CoZnO2 (P3m1) by LDA+U (remark: not the ground state) -> magnetization M 0.75 μ_B/atom
Cd₆S₂SeTe₃ (Cm, No. 8) by DFT-LDA -> directional harmonic mean hole mass ⟨1/mh*⟩⁻¹ 0.152 m_0
tin silicide (SnSi₅) (C2/m, No. 12) by DFT (PBEsol) -> formation enthalpy 0.07 eV atom⁻¹
RbCuTiN2 (P-4m2), +3% uniaxial strain along [100], other dimensions held by r2SCAN meta-GGA -> ⟨dNN⟩ 2.206 Å, shortest Rb–neighbor distance in the first coordination shell 2.957 Å, longest Rb bond length in the first coordination shell 3.694 Å
cerium silver germanide (CeAg₂Ge₂) (I4/mmm, No. 139) by DFT (PBEsol) (remark: doubtful) -> D(E) averaged from about 0.2 eV below to about 0.2 eV above EF 1.535 states/eV per atom, degree of spin polarisation around EF 78.87 %
lutetium cobalt manganese oxide (LuCoMnO₄) (R3m, No. 160), -4.5% biaxial strain in the (0001) plane, other dimensions held by DFT (PBE) -> ⟨dNN⟩ 1.942 Å, shortest O–neighbor distance in the first coordination shell 1.894 Å, longest O bond length in the first coordination shell 1.957 Å
lithium oxide (Li₂O) (Pn-3m, No. 224) by HSE06 hybrid DFT -> theoretical electronic band gap 4.23 eV [expt.: Li2O (Fm-3m): band gap 8.0 eV (single crystal)]
cobalt zinc arsenide (Co₂ZnAs) (Fm-3m, No. 225) by DFT (PBEsol) (remark: without LO-TO splitting) -> highest Γ-point phonon frequency 229 cm^-1
gallium aluminum nitride (Ga₃AlN₄) (P-43m, No. 215), +0.5% uniaxial strain along [111] by DFT (PBEsol) -> static dielectric constant ε0 9.9
cadmium zinc telluride (CdZnTe₂) (P3m1, No. 156), +1% biaxial strain in the (0001) plane, other dimensions held by DFT (PBE) -> softest optical mode frequency at q = 0 (negative if unstable) 34.79 cm^-1
SnSi₄C₅ (R3m, No. 160) by PET-OMat-S (machine-learned potential) (remark: without LO-TO splitting) -> highest Γ-point phonon frequency 903 cm^-1
strontium gallium niobium oxide (Sr₂GaNbO₆) (P4/mmm, No. 123) by HSE06@PBE -> theoretical Eg (direct) 3.469 eV [expt.: Sr2GaNbO6 (I4/m): band gap 3.8 eV (powder, diffuse reflectance)]
MoW₃S₇Se (P3m1, No. 156), -0.5% uniaxial strain along [1-100] by MACE-MPA-0+D3(BJ) (machine-learned potential) -> strain-induced change in total energy 0.344 meV per atom, uniaxial tensile stress (negative in compression) -1.222 GPa
cubic WCaSr₂O₆ by DFT-LDA (remark: doubtful: it includes the strain energy of another functional's geometry) -> formation enthalpy -3.10 eV atom⁻¹
hexagonal Eu₂O₃ by r2SCAN meta-GGA -> largest local spin magnetic moment μ_spin 5.902 μB
cesium rubidium indium fluoride (Cs₂RbInF₆) (Fm-3m, No. 225) by DFT (PBEsol) -> G_VRH 10.87 GPa, E_VRH 29.40 GPa, elastic constant C11 71.66 GPa, elastic constant C12 14.11 GPa, elastic constant C44 4.87 GPa